MgInAlO4 (space group R3m), (11-20) surface, 5.0 Å film / PBE0 / calculated band gap 3.82 eV
KO$_4$Cl (space group Pnma) / DFT (PBE) / calculated band gap 5.53 eV; vs measured: band gap = 6.0 eV (approximate value)
orthorhombic InS (space group Pnnm) / WC / calculated band gap 0.78 eV; vs measured: band gap = 1.9 eV (orthorhombic)
Hf$_2$ZrS$_4$Se$_2$ (space group Cm) / r²SCAN+D3(BJ) / calculated band gap 1.02 eV
TaAg(001) (space group P4/nmm), thickness t = 6.0 Å / r2SCAN meta-GGA / calculated band gap 0.00 eV
MoSSe (space group Cm), 2D slab, 3-layer slab / HSE06@PBE / calculated band gap 1.48 eV; vs measured: MoSSe (Janus 1H monolayer, P3m1): optical gap = 1.75 eV (monolayer, 77 K, photoluminescence)
ScInSi2O7 (space group C2) / HSEsol / calculated band gap 5.36 eV
BaLiTeF (space group P4/nmm) / DFT (PBEsol) / calculated band gap 2.53 eV
Sc$_2$Ge$_2$S$_5$ (space group P-3m1), 2D slab, 1 monolayer / rev-vdW-DF2 / calculated band gap 1.06 eV
PtP$_2$SnSe$_6$ (space group C2) / HSE06@PBE / calculated band gap 1.08 eV
ZrSc$_5$GaTe$_2$ (space group Amm2) / DFT (PBEsol) / calculated band gap 0.00 eV
Ir$_2$Co(100) (space group Immm), thickness t = 6.7 Å / DFT (PBE) / calculated band gap 0.00 eV
ferroelectric NaNO$_2$(010), thickness t = 5.4 Å / DFT (PBEsol) / calculated band gap 2.54 eV; vs measured: bulk NaNO2 (Imm2): optical gap = 3.22 eV (77 K, optical absorption onset)
PtTe$_2$(10-10) (space group P-3m1), thickness t = 3.5 Å / DFT (PBE) / calculated band gap 0.43 eV; vs measured: PtTe2 (1T monolayer, P-3m1): band gap = 0.51 eV (monolayer, film, scanning tunneling spectroscopy)
Pb$_2$SSe(11-20) (space group P3m1), thickness t = 7.6 Å / DFT (PBE) / calculated band gap 1.66 eV; vs measured: bulk PbS0.5Se0.5 (alloy, Fm-3m): band gap = 0.33 eV (300 K)
Pd$_3$P$_2$S$_8$ (space group P-3m1), 2D slab, 2-layer slab / DFT-LDA / calculated band gap 1.53 eV; vs measured: Pd3P2S8 (P-3m1): optical gap = 2.57 eV (nanostructure, 2 layers, UV-Vis absorption onset)